Ni2YP2 (I4/mmm) was studied in r2SCAN meta-GGA, where its E_f equals -1.10 eV atom⁻¹.

Within DFT-LDA, AgIn4 (Ccce) (remark: doubtful: it includes the strain energy of another functional's geometry) is found to have an E_f of 0.03 eV atom⁻¹.

As2I2F11 (C2) was studied in rev-vdW-DF2, where its E_f equals -1.79 eV atom⁻¹.

RuPtInSb (Cm) was studied in r2SCAN meta-GGA, where its E_f equals -0.26 eV atom⁻¹.

Within DFT (PBE), PdRuOs4 (Cmme) is found to have an E_f of 0.59 eV atom⁻¹.

Co6NbTi (P63/mmc) was studied in DFT (PBE), where its E_f equals -0.19 eV atom⁻¹.

Within DFT-LDA, Hf2ZrSr3O9 (P4/mmm) is found to have an E_f of -3.73 eV atom⁻¹.

Within SevenNet-l3i5 (machine-learned potential), MoZrN2 (R-3m) is found to have an E_f of -0.89 eV atom⁻¹.

Within DFT (PBEsol), YH2F (P4/mmm) is found to have an E_f of -1.51 eV atom⁻¹.

Within DFT-LDA, Sb2As2Se3Te3 (Pm) (remark: doubtful: it includes the strain energy of another functional's geometry) is found to have an E_f of -0.06 eV atom⁻¹.

Within DFT (PBEsol), Zn2GeHfO6 (R3) is found to have an E_f of -2.15 eV atom⁻¹.

ordered In0.2Ga0.4Al0.4P (Imm2) was studied in TPSS (remark: doubtful: it includes the strain energy of another functional's geometry), where its E_f equals -0.45 eV atom⁻¹.

Within revPBE, VTi2TaSi4 (Pmmm) (remark: doubtful: it includes the strain energy of another functional's geometry) is found to have an E_f of -0.38 eV atom⁻¹.

Within DFT (PBEsol), Zr3TiSe8 (P-43m) is found to have an E_f of -1.04 eV atom⁻¹.

Within DFT (PBE), Mn2Nd5B2C5 (Cmmm) is found to have an E_f of 0.00 eV atom⁻¹.

Within PBE+U, Co2Te2O9 (Fdd2) is found to have an E_f of -1.07 eV atom⁻¹.

Within DFT (PBEsol), LaSi2NbO8 (I-4m2) (remark: doubtful: it includes the strain energy of another functional's geometry) is found to have an E_f of -2.81 eV atom⁻¹.

SiGe (Cm) was studied in LAK (remark: doubtful: it includes the strain energy of another functional's geometry), where its E_f equals 0.03 eV atom⁻¹.

TiWO4 (Cmmm) was studied in r2SCAN meta-GGA (remark: doubtful: it includes the strain energy of another functional's geometry), where its E_f equals -2.62 eV atom⁻¹.

Within revTPSS, Nb2O5 (Pmm2) (remark: doubtful: it includes the strain energy of another functional's geometry) is found to have an E_f of -2.56 eV atom⁻¹. In the lab, Nb2O5 (phase not stated) shows a formation enthalpy of -1903.3 kJ/mol.

Within DFT (PBE), ordered PbS0.5Se0.5 (Amm2) (remark: doubtful: it includes the strain energy of another functional's geometry) is found to have an E_f of -0.50 eV atom⁻¹.

ReMoS2Se2 (P3m1) was studied in rev-vdW-DF2, where its E_f equals -0.55 eV atom⁻¹.

Within rev-vdW-DF2, BiGaPt2 (Pmmn) is found to have an E_f of -0.32 eV atom⁻¹.

Sn3Bi2 (P-3m1) was studied in r2SCAN meta-GGA (remark: doubtful: it includes the strain energy of another functional's geometry), where its E_f equals 0.22 eV atom⁻¹.

Within rev-vdW-DF2, GaBP2 (P-6m2) is found to have an E_f of 0.47 eV atom⁻¹.

Within PBE+D3(BJ), ordered MoS0.25Se1.25Te0.5 (P3m1) (P3m1 order with 4% unlike pairs) is found to have an E_f of -0.59 eV atom⁻¹.

Within DFT (PBE), ordered Ba0.5Sr0.5Zr0.5Hf0.5O3 (Pmmm) (remark: doubtful: it includes the strain energy of another functional's geometry) is found to have an E_f of -3.34 eV atom⁻¹.

IrWO5 (Amm2) was studied in r2SCAN meta-GGA, where its E_f equals -1.50 eV atom⁻¹.

Within MACE-MPA-0 (machine-learned potential), Bh PtCo (P-6m2) is found to have an E_f of -0.04 eV atom⁻¹. As measured, PtCo (P4/mmm) has a formation enthalpy of -25 kJ/mol (thermochemical compilation).

AlCuCo (F-43m) was studied in SevenNet-l3i5 (machine-learned potential), where its E_f equals 0.09 eV atom⁻¹.

CdPbTe2 (R3m) was studied in revPBE (remark: doubtful: it includes the strain energy of another functional's geometry), where its E_f equals -0.37 eV atom⁻¹.

Within DFT (PBEsol), PtMn3 (P-4m2) is found to have an E_f of -0.15 eV atom⁻¹.